DFT results

Formula & Symmetry & Method & Mean atomic volume [Å^3/atom] & measured \\
\hline
alpha-Fe$_{2}$O$_{3}$ & R$\bar{3}$c, No. 167 & PBEsol, at 300 K with vibrations, on the crystal relaxed again in that & 9.7 & volume = 10.06 Å³/atom (diffraction) \\
C49 ZrSi$_{2}$ & - & r2SCAN meta-GGA & 16.8 & volume = 16.71 Å³/atom (diffraction) \\
rutile MnF$_{2}$ & P4$_{2}$/mnm, No. 136 & r²SCAN+U, at 300 K with vibrations & 13.3 & volume = 13.10 Å³/atom (diffraction) \\
delafossite CuInO2 & R-3m & revPBE & 14.6 & volume = 13.60 Å³/atom (diffraction) \\
SnP2S6 & R3 & optB86b-vdW & 22.6 & - \\
yttrium gallium garnet (Ga$_{5}$Y$_{3}$O$_{12}$) & - & SCAN & 11.6 & volume = 11.55 Å³/atom (diffraction) \\
rhombohedral InNaSe$_{2}$ & R$\bar{3}$m, No. 166 & optB88-vdW & 24.5 & volume = 23.79 Å³/atom (diffraction) \\
cubic NbN & Fm$\bar{3}$m, No. 225 & vdW-DF3-opt2 & 10.7 & volume = 10.52 Å³/atom (diffraction) \\
A15 GaV$_{3}$ & - & rev-vdW-DF2 & 13.4 & - \\
B20 CoSi & P213 & r²SCANh & 10.4 & - \\
CoBr2 & P-3m1 & PBE+U & 29.8 & - \\
Heusler Ni2VSn & Fm-3m & vdW-DF2 & 15.0 & volume = 13.74 Å³/atom (diffraction) \\
cubic AuSc & Pm$\bar{3}$m, No. 221 & PET-OMat (a learned potential that was trained on PBE), at its own relaxed structure and not DFT's & 19.7 & volume = 19.14 Å³/atom (diffraction) \\
tetragonal HgF & I4/mmm, No. 139 & r2SCAN meta-GGA & 18.5 & volume = 18.25 Å³/atom (diffraction) \\
TbN & Fm-3m & LAK & 15.3 & volume = 15.01 Å³/atom (diffraction) \\
orthorhombic Mg$_{10}$Si$_{3}$O$_{18}$H$_{4}$ & Pnn2, No. 34 & rVV10 & 9.2 & volume = 8.94 Å³/atom (diffraction) \\
hexagonal close-packed Re & - & r2SCAN meta-GGA & 14.7 & volume = 14.71 Å³/atom (diffraction) \\
1T-ZrS$_{2}$ & - & HSE06 hybrid DFT & 25.8 & - \\
tetragonal Ag$_{2}$KSbS$_{4}$ & I$\bar{4}$2m, No. 121 & HSE06 hybrid DFT & 26.3 & volume = 25.01 Å³/atom (diffraction) \\
orthorhombic HgCs$_{2}$Se$_{2}$ & Pbam, No. 55 & rVV10 & 40.7 & volume = 39.83 Å³/atom (100 K, diffraction) \\
pyrite-type RuO$_{2}$ & - & optB88-vdW & 9.6 & RuO2 (P42/mnm): volume = 10.46 Å³/atom (diffraction) \\
alpha-Al$_{2}$O$_{3}$ & R$\bar{3}$c, No. 167 & r²SCAN+rVV10 & 8.5 & volume = 8.47 Å³/atom (diffraction) \\
rock-salt LaSe & - & DFT (PBEsol) & 27.3 & volume = 27.82 Å³/atom (diffraction) \\
delta′-Al$_{3}$Li & Pm$\bar{3}$m, No. 221 & r²SCAN+rVV10 & 15.9 & - \\